Computed values

crystal & space group & case & functional & remark & calculated energy gap [eV] & experiment \\
\hline
HfZrRu2Bi2 & P-4m2 & on the lattice of HfZrRu2Sb2 & HSE06 & - & 0.00 & - \\
ordered Hg$_{0.25}$Cd$_{0.75}$S$_{0.5}$Se$_{0.5}$ & Pmm2 & at the lattice parameters of HgMg$_3$S$_2$Se$_2$ & GW (G₀W₀@r2SCAN) & - & 1.27 & - \\
Ca$_4$SnAs$_7$ & Cm & - & HSE06 & - & 0.00 & - \\
Hf$_2$Ti$_2$BiSb & I4mm & - & HSE06 & - & 0.00 & - \\
HgTe & P4$_2$/mnm & under biaxial strain of +1.5% in the (001) plane, other dimensions fixed & HSE06 & - & 0.00 & unstrained HgTe (F-43m): band gap = 0 eV (a semimetal, at an unstated temperature) \\
ordered In$_{0.25}$Ga$_{0.75}$As$_{0.5}$Sb$_{0.5}$ & Amm2 & at p = 8 GPa & HSE06 & - & 0.55 & - \\
ordered ZnS$_{0.25}$Se$_{0.5}$Te$_{0.25}$ & Amm2 & - & PBEsol & - & 0.57 & - \\
Cd$_2$ZnS$_2$Te & P3m1 & - & M11 & - & 4.92 & - \\
CaPtCN & P4/nmm & at the lattice parameters of CaNiCN & HSE06 & - & 0.00 & - \\
hcp Al & - & +1.6% [0001] uniaxial strain & HSE06 & - & 0.00 & unstrained Al (phase not stated): band gap = 0 eV (a metal, no gap) \\
LiGa$_2$Ge & P4/mmm & - & HSE06 & - & 0.00 & - \\
MoPd$_2$ & Cmcm & - & vdW-DF3-opt1 & - & 0.00 & - \\
PtRuAl2 & Fm-3m & - & HSE06 & - & 0.00 & - \\
CuTl3As2Se2 & P-4m2 & on the lattice of CuIn3As2Se2 & SCAN0 & doubtful: the k-mesh, or the interpolation on it, may be too coarse & 0.44 & - \\
Ti$_2$N & P$\bar{3}$m1 & +3.6% [11$\bar{2}$0]/[1$\bar{1}$00] shear strain & HSE06 & - & 0.00 & - \\
NaMnCl3 & R-3 & -1.5% biaxial strain in the (11-20) plane & LDA & - & 1.95 & - \\
Y$_2$Rh$_3$Ge & R$\bar{3}$m & - & HSE12 & - & 0.00 & - \\
MoSeTe & P6$_3$mc & - & r2SCAN & - & 0.00 & - \\
Y2O2Te & I4/mmm & -1.6% biaxial strain in the (110) plane & HSE06 & - & 1.72 & - \\
VF$_5$ & P4/n & - & GW (G₀W₀@PBEsol) & - & 7.60 & - \\
LiNbFeSn & F$\bar{4}$3m & - & LAK & - & 0.93 & - \\
Sn$_3$As$_2$Se$_6$ & P$\bar{3}$ & - & HSE06 & doubtful & 0.44 & - \\
MgCd$_5$Se$_2$Te$_4$ & P3m1 & - & HSE06 & - & 1.29 & - \\
AlN & Fm$\bar{3}$m & - & PBE0 & - & 6.73 & AlN (phase not stated): band gap = 6.3 eV (5 K) \\